compound, space group, system, method, remark, result, experimental value
TiPtCuAl3, "Amm2, No. 38", P = 6 GPa, PBE+SOC, -, density of states within about 0.2 eV of the Fermi energy 0.458 states/eV per atom, -
ordered Ge0.25Si0.75O2, "P321, No. 150", "(0001) biaxial strain, ε = -1%", DFT (PBEsol), -, E(ε) − E(0) 0.864 meV per atom; mean in-plane stress σ_∥ (positive = tensile) -0.658 GPa, -
BaPbS2, "R-3m, No. 166", -, SevenNet-0 (machine-learned potential), -, K_0 47 GPa, -
NaCl-type barium selenide, -, -, GW (G0W0 from PBE), -, calculated direct band gap 3.310 eV, "smallest direct gap = 3.66 eV (NaCl structure, 2 K, at X)"
2H-WSe2, P63/mmc, -1% biaxial strain in the (0001) plane, PBE+D3(BJ), without LO-TO splitting, ω_max(Γ) 308 cm⁻¹, unstrained WSe2 (P63/mmc): highest zone-centre phonon = 310 cm⁻¹ (resonant Raman scattering)
ordered PtS0.5Te0.5, -, "2D form, uniaxial Δa/a_0 = +1%, with a the shortest lattice vector", r2SCAN meta-GGA, doubtful, work function 4.7 eV, -
Cs2PbSnBr6, P4/mmm, -, DFT (PBE), -, calculated band gap 1.1 eV, -
Co5Pd3Si2Ge2, Pmm2, at 4.5 GPa, DFT (PBE), -, magnetic moment 0.1 Bohr magnetons per atom, -
rock-salt PbSe, Fm-3m, +0.8% uniaxial strain along [110], PET-MAD-S 1.6 (machine-learned potential), without LO-TO splitting, ω_max(Γ) 46 cm⁻¹, unstrained PbSe (Fm-3m): zone-centre TO phonon = 44 cm⁻¹ (300 K)
ScGaAlN3, "I4mm, No. 107", "(001) biaxial strain, ε = -3%", DFT (PBE), -, calculated band gap 0.7 eV, -
GeSb2Se2Te2, -, 2D form, r2SCAN+rVV10, doubtful, conduction band minimum below the vacuum level 5.3 eV, -
AlCo3, "P-6m2, No. 187", -, DFT (PBE), -, theoretical density 7.321 g/cc; ⟨d_NN⟩ 2.465 Å; cell parameter a 2.601 Å; c-axis lattice parameter 7.889 Å; average of the 12 shortest interatomic distances from the Al site 2.554 Å, -